Simulation summary

Formula; Space group; expt.; Method; Result
Th3O4Br4; C2/m; -; r2SCAN; total magnetic moment per atom 0.00 μB/atom
AlB2-type calcium disilicide; -; CaSi2 (R-3m): formation enthalpy -151.04 kJ/mol; r2SCAN; formation energy from the elements -0.33 eV/atom
Cs2PoS2; Immm; -; r2SCAN; V/N 35.4 Å³ per atom
CuSnSbSe3; Pmn21; -; HSE06; computed smallest valence-to-conduction band separation at the same k-point 0.93 eV
MoReO6; Fm-3m; -; r2SCAN; a* − b* 22
BaAc2Te2Se; Immm; -; r2SCAN+rVV10; "signed distance to the hull of all other phases (positive above) 34 meV atom⁻¹; total density of states (TDOS) at E_F 0.44 per eV per atom"
PdP4; P21/c; -; r2SCAN; V/N 17.0 Å³ per atom
PdCuCd2; Fm-3m; -; PBEsol; total magnetic moment per atom 0.00 μB/atom
K2PbIn2O6; C2/m; -; r2SCAN; "DOS effective mass of electrons m_de 0.41 m0; electron effective mass in the lightest direction 0.35 m0; electron effective mass in the heaviest direction 0.59 m0; splitting between the lowest and next conduction bands at the conduction band minimum 3.49 eV; density of states effective mass of holes m_dh 9.84 m0; smallest principal effective mass of holes 2.02 m0"
TiTa2Te6; P-31m; -; r2SCAN+rVV10; total magnetic moment per atom 0.00 μB/atom
Sn3Te2I2; R-3m; -; r2SCAN+rVV10; computed VBM–CBM gap 0.68 eV
LiBiO2; P2/c; -; r2SCAN; "dimensionless Fröhlich parameter α (electrons) 1.37; Fröhlich polaron binding energy for electrons 81.2 meV; Fröhlich α_h 2.50; E_b of the large hole polaron 151.9 meV; high-frequency dielectric constant ε_∞ used in the polaron model 4.56; zero-frequency permittivity ε(0) used in polaron modelling 10.7"
Li2HfSe3; C2/m; -; r2SCAN; "ρ_calc 5.79 g cm⁻³; signed distance to the hull of all other phases (positive above) -37 meV atom⁻¹; E_coh 4.38 eV/atom"
TbPO4 (terbium orthophosphate); P21/c; TbPO4 (I41/amd): volume 12.18 Å³/atom (diffraction); r2SCAN, at 300 K with vibrations; V(300 K) from r2SCAN with phonon contributions 11.53 Å³ per atom
NaBaP; P4/nmm; -; r2SCAN+rVV10; "ρ_calc 3.78 g cm⁻³; signed distance to the hull of all other phases (positive above) 22 meV atom⁻¹; E_coh 3.27 eV/atom"
cubic rhenium trioxide; Pm-3m; plasma energy 5.5 eV (by Drude analysis of optical data, on a bulk sample); r2SCAN; "phonon-limited resistivity at 300 K along the most conductive direction (r2SCAN) 5.96 μΩ-cm; ratio of the largest to the smallest principal resistivity calculated with r2SCAN 1; phonon-limited resistivity at 77 K from the Ziman formula (r2SCAN) 0.34 μΩ-cm; phonon-limited temperature coefficient of resistivity α (r2SCAN, 300 K) 0.56 % per K; electron mean free time in the Drude model at 300 K 23.8 fs; r2SCAN plasma frequency 5.88 eV"
CoNi3Be4; Im-3m; -; r2SCAN; "ρ_calc 6.55 g cm⁻³; signed distance to the hull of all other phases (positive above) -7 meV atom⁻¹; E_coh 4.67 eV/atom; total density of states (TDOS) at E_F 0.14 per eV per atom"
LiPdBi; F-43m; -; r2SCAN+rVV10; total magnetic moment per atom 0.00 μB/atom
Ir2Te3; Pbcn; -; r2SCAN; "modulus of rigidity (G) 73 GPa; Young's modulus E 184 GPa"
La3GaO; Pm-3m; -; r2SCAN; computed VBM–CBM gap 0.00 eV
CaRh2PtB2; Cmmm; -; r2SCAN; "width of the hyperbolic energy window 0.00 eV; chroma in the L*a*b* color space 4; color coordinate L* 79; CIELAB a* 0.00; yellowness (b*) 4; lowest plasma energy ħω_p over all polarisations 3.45 eV"
CsHfIO6; P2/c; -; r2SCAN+rVV10; "ρ_calc 6.24 g cm⁻³; signed distance to the hull of all other phases (positive above) 39 meV atom⁻¹; E_coh 4.75 eV/atom"
KNbO2; P-6m2; -; rev-vdW-DF2; V/N 12.6 Å³ per atom
Sr2TaTcO6; Fm-3m; -; r2SCAN, from the optical spectrum; free-carrier plasma frequency ω_p 3.10 eV